Calculated properties

[r2SCAN+rVV10] CsLi2Cd2Cl7 (space group No. 139): in-plane (ab) hole effective mass = 1.2 m_0, hole mass parallel to the c-axis = 17 m_0
[r²SCAN] Na3Li2AlSi2O8 (space group Cmce): volume = 11 A^3/atom
[r²SCAN] Zr2TiZnN (space group No. 123): average Bader volume of Zr = 16.1 Å3, average Bader volume of Ti = 13.1 Å3, average Bader volume of Zn = 23.7 Å3, average Bader volume of N = 12.2 Å3
[r²SCAN] Pt5SiAs (space group No. 123): elastic stiffness constant C11 = 282 GPa, elastic stiffness constant C12 = 219 GPa, elastic stiffness constant C13 = 169 GPa, elastic stiffness constant C33 = 266 GPa, elastic stiffness constant C44 = 0.4 GPa, elastic stiffness constant C66 = 114 GPa
[r2SCAN+U+rVV10] CoC8O4F4·4H2O (space group No. 2): elastic stiffness constant C24 = 0.9 GPa, elastic stiffness constant C25 = -3.6 GPa, elastic stiffness constant C26 = -1.6 GPa, elastic stiffness constant C34 = -3.3 GPa, elastic stiffness constant C35 = -32.6 GPa, elastic stiffness constant C36 = 12.7 GPa
[r²SCAN] Ag2AuZn4 (space group No. 65): volume = 17 A^3/atom
[r2SCAN+rVV10] C15H14FNO2 (space group No. 5): hole mass along the b-axis = 2.6 m_0
[r²SCAN] Ir2AlB2 (space group No. 139): density of states at the Fermi level with spin-orbit coupling = 0.41 per eV per atom, E_coh (SOC) = 6.20 eV per atom
[r2SCAN+rVV10] WMo2Te4Se2 (space group No. 156): density of states at the Fermi level with spin-orbit coupling = 0.015 per eV per atom
[r2SCAN+rVV10] C6H3N2SBr (space group No. 2): hole effective mass along a direction 17° from [01−1] = 2.3 m_0, hole effective mass along a direction 12° from [1−1−1] = 7.0 m_0, hole effective mass along a direction 14° from [101] = 10 m_0
[r²SCAN] Ta3MoGa2C2 (space group No. 156): density of states at the Fermi level = 0.39 per eV per atom
[r²SCAN] ordered Hf0.8Ti0.2Ru (space group No. 123): average QTAIM charge of Hf = 1.57 e, average QTAIM charge of Ti = 1.46 e, average QTAIM charge of Ru = -1.55 e
[r2SCAN+rVV10] C14H12Br2CoO6 (space group No. 15): ΔH_f = -0.4 eV per atom
[r²SCAN] Y4MgRu3 (space group No. 123): volume = 21 A^3/atom
[r2SCAN+rVV10] C9H12N2O (space group No. 4): volume = 8 A^3/atom; vs expt.: volume = 8.90 Å³/atom (173 K, diffraction)
[r²SCAN] VWMo6 (space group Cmmm): ΔH_f = -0.1 eV per atom
[r²SCAN] RbK(OH)Cl (space group No. 11): theoretical smallest valence-to-conduction band separation at the same k-point = 4.45 eV
[r²SCAN] Hf3Ni2Si3 (space group No. 63): plasma frequency ω_p = 3.35 eV, Fermi-surface rms average of v_F = 4.03 ×10⁵ m/s, interconnect figure of merit ρλ = 18.5 ×10⁻¹⁶ Ω m², minimum plasma energy ħω_p = 2.67 eV, plasma frequency along the direction where it is highest = 3.65 eV, electrical resistivity times electron mean free path (ρ·λ) for transport along the best axis = 15.7 ×10⁻¹⁶ Ω m²
[r2SCAN+U+rVV10] Na4FeCl6F (space group F-43m): EFG tensor eigenvalue V_zz for Na = -0.62 ×10²¹ V/m², Na-site field-gradient asymmetry parameter = 0.00, magnitude of the Na quadrupole coupling constant = 1.57 MHz, highest-frequency Na NQR line = 0.785 MHz, EFG tensor eigenvalue V_zz for Fe = -0.007 ×10²¹ V/m², Fe-site field-gradient asymmetry parameter = 0.00
[r²SCAN] GdOs2Si2 (space group No. 139): number of 3p electrons per silicon atom in filled states = 2.8, occupied Si 3p band centre relative to E_F = -3.95 eV
[r²SCAN] CuPdTe2 (space group No. 12): hyperbolic spectral bandwidth Δ(ħω) = 0.00 eV, avg. Im ε_inter for λ from 800 to 2500 nm = 36
[r²SCAN] LaAg3Ga3 (space group No. 11): theoretical bandgap = 0.0 eV
[r²SCAN] La3Pt5Si (space group No. 74): density of states at the Fermi level with spin-orbit coupling = 0.49 per eV per atom, E_coh (SOC) = 5.82 eV per atom
[r2SCAN+U] K2NiRh2O6 (space group C2/m): EFG tensor eigenvalue V_zz for K = -4.69 ×10²¹ V/m², K-site field-gradient asymmetry parameter = 0.06, magnitude of the K quadrupole coupling constant = 6.84 MHz, highest-frequency K NQR line = 3.42 MHz, EFG tensor eigenvalue V_zz for Ni = -2.11 ×10²¹ V/m², Ni-site field-gradient asymmetry parameter = 0.09
[r²SCAN] La2In3Al2 (space group No. 12): average Bader volume of La = 25.3 Å3, average Bader volume of In = 28.9 Å3, average Bader volume of Al = 21.9 Å3
[r²SCAN] AgMg3S4 (space group Pm-3m) (remark: metallic, and in good metals electrons carry most of the heat): ratio of bulk to shear moduli (K/G) = 1.70, P-wave velocity V_P = 6.42 km s⁻¹, shear sound velocity = 3.69 km s⁻¹, average sound velocity = 4.09 km s⁻¹, Θ_D = 467 K, minimum phonon thermal conductivity = 1.1 W/m-K
[r²SCAN] CaAu8Bi3 (space group R3m) (remark: metallic, and in good metals electrons carry most of the heat): ratio of bulk to shear moduli (K/G) = 4.31, P-wave velocity V_P = 3.02 km s⁻¹, shear sound velocity = 1.27 km s⁻¹, average sound velocity = 1.44 km s⁻¹, Θ_D = 154 K, minimum phonon thermal conductivity = 0.40 W/m-K
[r²SCAN] MgPdPtZn (space group I-4m2): magnitude of the Pd quadrupole coupling constant = 97.7 MHz, highest-frequency Pd NQR line = 29.3 MHz, EFG tensor eigenvalue V_zz for Zn = -1.84 ×10²¹ V/m², Zn-site field-gradient asymmetry parameter = 0.00, magnitude of the Zn quadrupole coupling constant = 5.41 MHz, highest-frequency Zn NQR line = 1.62 MHz
[r2SCAN+rVV10] C7H7CuINO2 (space group No. 14): shear modulus G = 7.3 GPa, elastic modulus (E) = 18.9 GPa, ν = 0.29, density = 2.56 g/cm^3, hydrostatic bulk modulus = 13.5 GPa, universal elastic anisotropy (A_U) = 1.9
[r²SCAN] Ti2VC2 (space group Cmcm): average Bader volume of Ti = 9.6 Å3, average Bader volume of V = 9.2 Å3, average Bader volume of C = 12.6 Å3
[r2SCAN+rVV10] SrRhSi (space group No. 129): shear modulus G = 33.3 GPa, elastic modulus (E) = 79.2 GPa, ν = 0.19, density = 4.98 g/cm^3, hydrostatic bulk modulus = 29.6 GPa, universal elastic anisotropy (A_U) = 3.1
[r2SCAN+rVV10 shifted to the HSE06 gap] Ge2S3 (space group Pnma): refractive index n along [100] at λ = 589 nm = 3.29, refractive index n_b at 589 nm = 3.43, RI at 589 nm (along c) = 3.38; vs expt.: Ge2S3 (amorphous): refractive index = 2.3 (infrared); Ge2S3 (amorphous): refractive index = 2.3 (glass)